hexagonal LiBa₂CuP₂ [No. 187] | DFT-HSE06 | calculated minimum direct band gap 1.216 eV | orientationally averaged effective hole mass (harmonic average) 0.237 m_0
Y2BiSbO8 [Cmmm] | DFT-HSE06 | calculated minimum direct band gap 1.863 eV
BiGaO3 [Cm] | AM05 | calculated minimum direct band gap 2.916 eV
tetragonal ordered LiIn₀.₅Ga₀.₅Te₂ [No. 82], at p = 8 GPa | HSEsol | calculated minimum direct band gap 2.639 eV
trigonal Be₂SrAs₂ [No. 164] | DFT-HSE06 | calculated minimum direct band gap 1.700 eV | orientationally averaged effective hole mass (harmonic average) 0.232 m_0
tetragonal Cu₂HgSiSe₄ [No. 121] | PBEsol+U | calculated minimum direct band gap 0.430 eV
TiAs2O6H2 [P-3] | HSE06+D3(BJ) | calculated minimum direct band gap 4.940 eV | orientationally averaged effective hole mass (harmonic average) 1.044 m_0 | VRH shear modulus G 34.31 GPa | Hill-averaged Young's modulus 78.22 GPa | stiffness matrix element C11 118.2 GPa | stiffness matrix element C12 -5.60 GPa
rhombohedral Li₂NaInCl₆ [No. 146], -2.4% (101̄0) biaxial strain, out-of-plane dimension fixed | evGW@r²SCAN | calculated minimum direct band gap 7.374 eV
K2PtF6 [Fm-3m] | DFT-PBEsol | calculated minimum direct band gap 2.676 eV
orthorhombic ordered Sc₀.₂₅Al₀.₇₅N [No. 38], uniaxial [010] strain of -0.8% | WC | calculated minimum direct band gap 3.097 eV
monoclinic GeCu₂O₄ [No. 15], uniaxial [100] strain of -1.2% | DFT-HSE06 | calculated minimum direct band gap 3.764 eV | max. atomic spin moment ms 0.760 Bohr magnetons | elastic strain energy 1.345 meV atom⁻¹ | σ (uniaxial, tension positive) -3.211 GPa; vs measured: unstrained GeCu2O4 (I41/amd): ordered moment = 0.89 μB (for Cu, 2 K, neutron powder diffraction)
monoclinic LaScTa₂O₈ [No. 5], biaxial ε∥ = -1%, (100) plane | RS-DDH | calculated minimum direct band gap 5.902 eV